Calculated properties

Calculations on ScGaAl₂O₆ [#33] with DFT-r2SCAN yield a G-modulus of 93 GPa and a Young's modulus E of 242 GPa. Calculations on Fe₂CoPt [#123] with DFT-r2SCAN yield a G-modulus of 85 GPa and a Young's modulus E of 225 GPa. Calculations on Ba₁₃Nb₆Mo₁₀O₄₈ [#5] with DFT-PBEsol yield a G-modulus of 110 GPa and a Young's modulus E of 277 GPa. With DFT-r2SCAN, we obtain for VRh₂Ir [#63] a G-modulus of 158 GPa and a Young's modulus E of 403 GPa. With r2SCAN+U, we obtain for CuNi4O5 [I4/m] a G-modulus of 93 GPa and a Young's modulus E of 242 GPa. Calculations on LiTaSi₂N₄ [#194] with DFT-r2SCAN yield a G-modulus of 107.8 GPa and a Young's modulus E of 269 GPa. With DFT-r2SCAN, we obtain for LaNb8O14 [Pbam] a G-modulus of 106 GPa and a Young's modulus E of 271 GPa. With DFT-r2SCAN, we obtain for CuAl₂PN₄ [#7] a G-modulus of 116 GPa and a Young's modulus E of 295 GPa. Calculations on ordered K₀.₅Li₀.₅O [#11] with DFT-r2SCAN yield a G-modulus of 23 GPa and a Young's modulus E of 59 GPa. With DFT-r2SCAN, we obtain for Cs₂Ca₉S₉BrCl [#123] a G-modulus of 22 GPa and a Young's modulus E of 54 GPa. Calculations on TaBeB [P42mc] with DFT-r2SCAN yield a G-modulus of 239 GPa and a Young's modulus E of 546 GPa. Calculations on InSb [P-3m1] with r2SCAN+rVV10 yield a G-modulus of 20 GPa and a Young's modulus E of 53 GPa. In experiments on InSb (F-43m), the shear modulus is 22.1 GPa (isotropic average of measured elastic constants). In experiments on InSb (zincblende, F-43m), the Young's modulus is 61.9 GPa (isotropic polycrystal average).